Simulation summary

Formula & Space group & Method & Remark & Result & observed \\
\hline
PtAg & Fddd & vdW-DF3-opt1 & - & density of states within about 0.4 eV of the Fermi level 0.834 states/eV per atom & - \\
SnPbGe$_{2}$Te$_{6}$ & P312 & HSE & - & density of states within about 0.4 eV of the Fermi level 0.227 states/eV per atom & - \\
YLu$_{3}$Ag$_{2}$O$_{4}$ & Amm2 & GGA-PBEsol & - & density of states within about 0.4 eV of the Fermi level 0.188 states/eV per atom; shear modulus (Hill average) 38.91 GPa; Young's modulus (Hill average) 102.0 GPa; highest zone-centre vibration of the computed cell 610.1 cm⁻¹; energy of mixing from Y2AgO2 and Lu2AgO2 in the I4/mmm structure 1.787 meV/atom; Poisson's ratio (Hill average) 0.311 & - \\
rhombohedral lanthanum ferrite & - & PBEsol+SOC & - & density of states within about 0.4 eV of the Fermi level 0.588 states/eV per atom; largest spin moment on one atom 3.165 μB; largest orbital moment on one atom, in size 0.062 μB & LaFeO3 (Pnma): ordered moment 4.65 μB (for Fe, 43 K, neutron powder diffraction) \\
Ca$_{2}$La$_{2}$IrRu$_{3}$Sn$_{4}$ & Fmm2 & GGA-PBEsol & - & density of states within about 0.4 eV of the Fermi level 0.615 states/eV per atom; shear modulus (Hill average) 33.32 GPa; Young's modulus (Hill average) 86.77 GPa; highest zone-centre vibration of the computed cell 221.2 cm⁻¹; energy of mixing from CaLaRu2Sn2 and CaLaIr2Sn2 in the P4mm structure -3.032 meV/atom; Poisson's ratio (Hill average) 0.302 & - \\
AuSn & I4/mmm & HSEsol & - & density of states within about 0.4 eV of the Fermi level 0.415 states/eV per atom & - \\
Pt$_{3}$Te$_{2}$Se$_{4}$ & Cm & optB88-vdW & - & density of states within about 0.4 eV of the Fermi level 0.333 states/eV per atom & - \\
WAl & P-1 & GGA-PBEsol & doubtful: it relaxed to a cell whose proportions differ from the given one's by over 8% & density of states within about 0.4 eV of the Fermi level 0.496 states/eV per atom; Drude plasma energy (mean over directions) 6.730 eV; resistivity times mean free path, ρλ (mean over directions) 8.510 10⁻¹⁶ Ω m² & - \\